crystal  space group  method  remark  total magnetic moment per atom [μ_B/atom]  observed
La2Ir9Pb3B4  No. 191  r²SCAN  -  0.00  -
Mo5Si3C  No. 193  PBE  -  0.00  -
TaNbCN  No. 160  r²SCAN  -  0.00  -
CdAsO2Cl  No. 4  HSE06+D3  -  0.00  -
Ag2SnTe3  No. 44  HSE06  -  0.00  -
HgPt3O6  No. 65  r²SCAN  -  0.00  -
MgMn6Ge6  Cmmm  r²SCAN  the magnetic order is undecided  0.00  MgMn6Ge6 (P6/mmm): saturation moment per atom 0.9385 μB (polycrystal, in a saturating field, 5 K, magnetisation at 9 T)
Ca4InBr2Cl  No. 65  r2SCAN+rVV10  -  0.00  -
Li7N2F  No. 8  r²SCAN  -  0.00  -
Y2PdPt5  No. 123  PBE  -  0.00  -
AgSrTeF  No. 129  r²SCAN  -  0.00  -
RbCrTi3O8  No. 8  r2SCAN+rVV10  -  0.00  -
NiNb2N2  No. 139  r²SCAN  -  0.00  -
Nb3Mn8Al5  No. 139  r²SCAN  -  1.38  -
KCu2O2  Cmcm  HSE06  -  0.00  -
Pa2CdAs4  No. 122  r2SCAN+rVV10  -  0.00  -
Be4TiN4  No. 186  PBE  -  0.00  -
ordered Ba0.5Sr0.5FeO2  No. 121  r2SCAN+U+rVV10  -  0.00  -
B19 MoIr  No. 51  r²SCAN  -  0.00  -
Ba2ZnO2Te  P4/mmm  r2SCAN+rVV10  -  0.00  -
EuCO2Cl  No. 12  r²SCAN  -  1.40  -
ThPa4P5  I4/m  r²SCAN  -  0.00  -
ordered Mg0.5Cd1.5B2O5  No. 1  r²SCAN  -  0.00  -
LaSI  No. 166  r2SCAN+rVV10  -  0.00  -